At the r²SCAN level, 3R-CuLaO2 (+1.5% biaxial strain in the (0001) plane) shows an energy relative to the unstrained cell of 4.259 meV/atom and a mean in-plane stress, positive in tension of 2.473 GPa.
At the GGA-PBEsol level, Ni3PtFe8 (P-3m1) shows an energy of formation of 0.09 eV per atom.
According to PBE+D3(BJ), Mo2W2Se7Te (Pm) has a calculated smallest direct gap of 0.915 eV.
According to r²SCAN, PdFe7 (Cmmm) (+2% uniaxial strain along [100]) has a density of states within about 0.2 eV of the Fermi level of 0.675 states/eV per atom, a spin polarisation near the Fermi level of -61.20 % and a largest spin moment on one atom of 2.930 μB.
At the PET-MAD-S 1.6 (machine-learned potential) level, PdPtSi2 (Pmc21) (-2% uniaxial strain along [001]) shows a volume of 14.8 Å³ per atom.
At the GGA-PBE level, CoRhRuTa (Pmmm) shows an energy of formation of -0.32 eV per atom.
At the LDA level, Ga3In2P2As3 (Imm2) (at 1 GPa) shows a mean electron mass of 0.03 electron masses.
At the PET-OMAD-S (machine-learned potential) level, LiTiAg2 (Fm-3m) (remark: without LO-TO splitting) shows a top optical phonon of 369 cm⁻¹.
According to r²SCAN, B2 AuLu (Pm-3m) has a volume of 21.6 Å³ per atom. Experimentally, it has a volume of 21.35 Å³/atom (diffraction).
According to HSE06@PBE, CdZnSe2 (P3m1) (-2% uniaxial strain along [1-100]) has a calculated smallest direct gap of 1.572 eV. In the lab, unstrained CdZnSe2 (alloy, F-43m) shows a band gap of 2.1 eV (experimental value quoted from Adachi's 2009 compilation).
According to r²SCAN, SnInTe2 (P4/mmm) has a lowest optical phonon at the zone centre (negative if imaginary) of 35.17 cm⁻¹.
According to r²SCAN, RhAl4 (I4/m) has a density of states within about 0.2 eV of the Fermi level of 0.321 states/eV per atom.
At the TPSS level, NiCoIrNb (Pmmm) shows an energy of formation of -0.33 eV per atom.
According to PET-OMAD-S (machine-learned potential), ordered Zr0.125Ti0.875Si (Amm2) has an energy of formation of -0.61 eV per atom.
According to PET-OMAD-S (machine-learned potential), Sc2Pb2CP2 (P-6m2) has a bulk modulus of 55 GPa.
According to MACE-MPA-0 (machine-learned potential), Au4PbSnP4 (Amm2) (-2.25% biaxial strain in the (001) plane) has an energy relative to the unstrained cell of 10.03 meV/atom and a mean in-plane stress, positive in tension of -3.470 GPa.